r2SCAN predicts that As1 Ga4 P2 Sb1 (P3m1) (uniaxial [11̄00] strain of -1%) (remark: without LO-TO splitting) has a highest optical phonon frequency at Γ of 368 cm-1. HSE06 predicts that Ga1 Hf1 Pt1 (P6₃/mmc) has an E_form of -1.0 eV per atom. mTASK predicts that Ba2 Lu2 O5 (P4/mmm) (ε_biax = -3% in the (001) plane) has a calculated smallest direct gap of 4.319 eV. mBEEF predicts that Al3 As4 Ga5 Sb4 (Amm2) has a calculated smallest direct gap of 0.625 eV. PBEsol gives Ag1 Pd2 Sn1 (P4/mmm) an orientationally averaged unscreened plasma frequency of 6.552 eV, an in-plane Drude plasma frequency of 7.066 eV, a ħω_p,c of 5.379 eV, a ρ_0λ averaged over transport directions of 9.014 10⁻¹⁶ Ω m², a (ρλ)_ab of 8.128 10⁻¹⁶ Ω m² and a ρ × λ parallel to the c axis of 11.53 10⁻¹⁶ Ω m². HSE06 predicts that Mg2STe (P3m1) (+2.25% biaxial strain in the (0001) plane, other dimensions held) has a calculated smallest direct gap of 2.363 eV, a strain energy per atom of 8.910 meV/atom and a mean biaxial stress (tension positive) of 2.174 GPa. PBEsol predicts that ordered Na₀.₅K₀.₅H (R3m) (remark: doubtful) has an electron effective mass of 0.48 m_0. vdW-DF3-opt2 gives F6 In2 Zr1 (P3̄m1) an E_form of -2.9 eV per atom. MS-PBEl gives Al1 Cu1 Pt2 (P4/mmm) an average volume per atom of 14 Å³/atom. r2SCAN predicts that Bi2GeO5 (Cmc21) has an average volume per atom of 15 Å³/atom. Experimentally, it has a volume of 14.46 Å³/atom (diffraction). OFR2 gives C2 Hf1 Si1 (P3m1) (uniaxial [0001] strain of +1%, laterally clamped) a strain energy per atom of 0.839 meV/atom and a uniaxial normal stress (compression negative) of 2.519 GPa. PBEsol gives C2 Nb1 Ta2 (R3̄m) a bulk modulus B_0 of 281 GPa. r2SCAN50 predicts that Ba4 S1 Se2 Te1 (Pmmm) (remark: doubtful: it includes the strain energy of another functional's geometry) has a mixing energy relative to Ba₄Se₃Te and Ba₄S₃Te in the Pmmm structure of -5.023 meV/atom. HSE12s predicts that Ag4 Ge1 Pd4 (I4/mmm) has a lowest optical-branch frequency at the BZ center (negative for an imaginary mode) of 69.66 cm-1. LDA predicts that Pb2 Pt1 (Fm3̄m) has a bulk modulus B_0 of 91 GPa. PBEsol+D3 predicts that chalcopyrite-type zinc silicon phosphide (ε_biax = +2% in the (100) plane) has a calculated E_gap of 1.2 eV. Experimentally, unstrained ZnSiP2 (I-42d) has a band gap of 2.2 eV (approximate value). PET-OMat-S (machine-learned potential) gives Hf2TiMnAl3 (P6mm) a bulk modulus B_0 of 111 GPa. LDA (VWN) gives ordered Ta₀.₄Nb₀.₆N (P6̄m2) a DOS within ~0.2 eV of E_F of 0.097 states/eV per atom. rev-vdW-DF2 predicts that Nb2 Pd1 (Fmmm) (ε_biax = +0.5% in the (100) plane) has a calculated E_gap of 0.0 eV. HSE06 predicts that magnesium orthosilicate (Mg₂SiO₄) (Imma) has a calculated E_gap of 5.9 eV. In experiments on Mg2SiO4 (forsterite, Pnma), the band gap is 8.7 eV (300 K, normal-incidence specular reflectance). PET-OMAD-S (machine-learned potential) gives chalcopyrite BeGeN₂ a polycrystalline shear modulus in the Voigt-Reuss-Hill approximation of 140.8 GPa, an E_Hill of 340.7 GPa, a second-order elastic constant C11 of 315.1 GPa, a second-order elastic constant C12 of 130.5 GPa, a second-order elastic constant C13 of 135.1 GPa and a second-order elastic constant C33 of 331.8 GPa. HISS gives Ba1 Pt2 Zn2 (I4/mmm) (+1.12% shear, axes [100] and [001]) a calculated E_gap of 0.0 eV. PBEsol gives Be1 Cd2 S2 Se2 Zn1 (Pm) a bulk modulus B_0 of 65 GPa. MACE-MPA-0 (machine-learned potential) predicts that Ca2Pd3Al (R-3m) has a polycrystalline shear modulus in the Voigt-Reuss-Hill approximation of 36.56 GPa, an E_Hill of 95.24 GPa, a second-order elastic constant C11 of 137.3 GPa, a second-order elastic constant C12 of 45.53 GPa, a second-order elastic constant C13 of 50.57 GPa and a second-order elastic constant C33 of 158.2 GPa. r2SCAN predicts that Al1 Cs2 Te4 V1 (C2) has a calculated E_gap of 0.9 eV. rVV10 predicts that At2 H1 Lu1 (P6₃/mmc) (under an applied pressure of 2 GPa) has an average volume per atom of 26 Å³/atom. PBEsol+D3(BJ) predicts that Mg3HgSe4 (P-43m) (+2.4% biaxial strain in the (111) plane) has a strain energy per atom of 7.345 meV/atom and a mean biaxial stress (tension positive) of 1.816 GPa. r2SCAN gives LiCaP (P-62m) an average volume per atom of 19 Å³/atom. r2SCAN predicts that Li2RaPbSe4 (I-42m) has a crystallographic density D_x of 5.458 g/cc, an average nearest-neighbour interatomic distance of 2.738 Å, an a-axis length of 7.248 Å, a c lattice constant of 8.839 Å and an avg. NN distance at the Pb site (4 neighbors) of 2.632 Å. LDA gives Sn2SiGeO8 (I-4m2) an E_form of -2.1 eV per atom. MACE-MPA-0 (machine-learned potential) gives cadmium sulfide (CdS) (R3m) a lowest optical-branch frequency at the BZ center (negative for an imaginary mode) of 27.33 cm-1. RS-DDH predicts that Cd1 Mg1 S1 Se1 (Pmm2) has a calculated E_gap of 2.9 eV.